First-principles data

PBEsol predicts that SrCaNb2O6 (Fm-3m, #225) has a K_0 of 191 GPa.
r2SCAN gives zinc-blende GaSb (F-43m) a K_0 of 54 GPa. Measurements on GaSb (F-43m) find a bulk modulus of 56.5 GPa.
LDA gives Al3P2As (P3m1) a K_0 of 85 GPa.
PET-OMat-S (machine-learned potential) predicts that PbSi2N4 (P21/m, #11) has a K_0 of 157 GPa.
CHGNet 0.3.0 (machine-learned potential) predicts that SnZnPF (P4/mmm, #123) has a K_0 of 74 GPa.
PBEsol predicts that zinc-blende ScN (F-43m) has a K_0 of 149 GPa. Experimentally, ScN (Fm-3m) has a bulk modulus of 221 GPa (powder, synchrotron XRD in a diamond anvil cell to 53.9 GPa).
PET-OMat-S (machine-learned potential) predicts that InScN2 (R3m, #160) has a K_0 of 129 GPa.
MACE-MPA-0 (machine-learned potential) predicts that bcc Fe (Im-3m, #229) (under 2 GPa) has a K_0 of 205 GPa. In experiments on Fe (Im-3m) at ambient pressure, the bulk modulus is 170 GPa (293 K).